DFT results

| formula | space group | case | theory | remark | result | lab value |
|---|---|---|---|---|---|---|
| Ti2NBr | No. 187 | - | MACE-MPA-0 (machine-learned potential) | - | wavenumber of the lowest-lying optical phonon at the Brillouin zone centre (negative if imaginary) 22.51 cm-1 | - |
| IrNi2Pt2Al5 | No. 8 | - | MACE-MPA-0 (machine-learned potential) | - | ΔEf -0.77 eV/atom | - |
| fcc copper (311) surface | - | 14.0 Å thick layer | rev-vdW-DF2 | doubtful: it includes the strain energy of another functional's geometry | surface energy γ 1.80 J/m^2 | Cu (Fm-3m): mean surface energy 1.65 J/m² |
| 4H-germanium (0001) surface | No. 194 | d_slab = 20.0 Å, hydrogen termination | PBE | - | electron work function 4.28 eV | - |
| NaSbSeTe | No. 160 | - | MACE-MPA-0 (machine-learned potential) | - | elastic stiffness coefficient c44 12.84 GPa; ν_VRH 0.288; polycrystalline longitudinal sound velocity 3.149 km/s; transverse acoustic velocity vT in polycrystalline form 1.718 km/s; Debye temperature from elastic constants 184.5 K | - |
| TaAs | I41md | (100) surface, 5.2 Å film | HSE06 | doubtful: the step to a band edge, which was taken from another method's bands, may not hold here | electron work function 4.70 eV | - |
| LuGaO3 | No. 161 | - | MACE-MPA-0 (machine-learned potential) | - | bulk modulus K 151 GPa | - |
| Cd3ZnSSe3 (010) surface | No. 8 | 4.2 Å thick layer | PBEsol | - | avg. NN distance rNN 2.411 Å; slab thickness between the outermost nuclei 3.202 Å; shortest interatomic distance d_min 2.239 Å | - |
| Rh3Co2Al5 | No. 12 | - | r²SCAN | - | DOS near EF (about ±0.2 eV) 0.323 states/eV per atom | - |
| ZnPS3 | No. 12 | sheet, 3 layers thick | LDA | - | calculated band gap Eg 1.90 eV | bulk ZnPS3 (C2/m): band gap 3.4 eV |
| HfNbN2 | No. 187 | point defect C(N), 1 out of 18 | PBEsol | - | lattice parameter a 3.030 Å; unit-cell parameter c 5.479 Å; doped-site bond distance d_avg, averaged over the 6 nearest neighbours 2.214 Å; relative change in volume per atom 0.322 % | - |
| LiInO2 | R-3m | (11-20) surface, 9.5 Å film | PBE0@PBE | - | CBM depth below vacuum 3.25 eV | - |
| ordered Ta0.25Nb0.75O2 | No. 65 | - | SevenNet-l3i5 (machine-learned potential) | - | bulk modulus K 233 GPa | - |
| CuFeOSe | P3m1 | (11-20) surface, 5.2 Å film | revPBE | not the ground state | CBM depth below vacuum 4.61 eV | - |
| Sn2GeSeTe2 (11-20) surface | No. 156 | 4.3 Å thick layer | WC | - | ionization potential (IP) 4.68 eV | - |
| SnSi4C5 | Cm | - | LDA | - | calculated band gap Eg 0.81 eV | - |
| MoSSe | P-3m1 | sheet, 3 layers | CHGNet 0.3.0+D3(BJ) (machine-learned potential) | - | cleavage energy Ecl 0.52 J/m^2 | - |
| Zr4C3N | No. 221 | - | rev-vdW-DF2 | - | ZrN–ZrC mixing energy (Fm-3m endmembers as reference) -37.96 meV per atom | - |
| Sc2AlInN4 | No. 65 | - | SCAN | doubtful | average electron effective mass 0.34 m_e | - |
| zinc monoxide | No. 186 | point defect Cu(Zn) (site 1 of 2), Cu doping level: 25% | revPBE | doubtful: the moment doesn't fit the electron count, so bands are partly filled on this k-mesh | calculated electronic gap between occupied and empty levels 0.000 eV | - |
| NiAs-type MgTe | P63/mmc | (10-10) surface, 18.3 Å film | PBE | - | avg. NN distance rNN 2.953 Å; slab thickness between the outermost nuclei 17.23 Å; shortest interatomic distance d_min 2.905 Å | - |
| NiCu4 | - | (001) film, approximately 11 Å thick, {311} in cubic notation, with iron replacing the outermost copper | PBE | - | DOS near EF (about ±0.2 eV) 0.729 states/eV per atom; spin polarisation in the vicinity of the Fermi level -49.42 %; maximum site-projected spin moment 2.905 μB | - |
| rock-salt lanthanum monotelluride | No. 225 | - | r²SCAN | - | lattice parameter a 6.488 Å; crystal density 6.480 g cm⁻³; avg. NN distance rNN 3.244 Å; shortest interatomic distance d_min 3.244 Å | a = 6.41 Å (rock-salt), density 6.68 g/cm³ (cubic, theoretical density) |
| TiSnS4 (110) surface | No. 74 | 5.1 Å thick layer | PBE | - | CBM depth below vacuum 5.17 eV | - |
| TaZrTe3S | Pm | - | PBE+D3(BJ) | - | atomic volume 25.3 Å3/atom | - |
| SnGe2O6 | No. 5 | - | SevenNet-0 (machine-learned potential) | - | atomic volume 15.6 Å3/atom | - |
| Ga2AlPSb2 (11-20) surface | No. 156 | 6.3 Å thick layer | PBEsol | - | ionization potential (IP) 4.98 eV | - |
| PtCuSn2 | No. 164 | - | PET-OMAD-S (machine-learned potential) | - | wavenumber of the lowest-lying optical phonon at the Brillouin zone centre (negative if imaginary) 101.3 cm-1 | - |
| Ta3NbCr2N6 | No. 143 | - | PBE | doubtful: it includes the strain energy of another functional's geometry | TaNbN2–TaCrN2 mixing energy (P-6 endmembers as reference) -2.622 meV per atom | - |
| Na5LiCl4Br2 | No. 5 | - | LDA | - | atomic volume 21.1 Å3/atom | - |
| Gd3Sc4InO12 | No. 156 | - | PBE | - | atomic volume 12.6 Å3/atom | - |
| ScGaAl2P4 (110) surface | No. 123 | 12.9 Å thick layer | r²SCAN | - | avg. NN distance rNN 2.494 Å; slab thickness between the outermost nuclei 10.71 Å; shortest interatomic distance d_min 2.425 Å | - |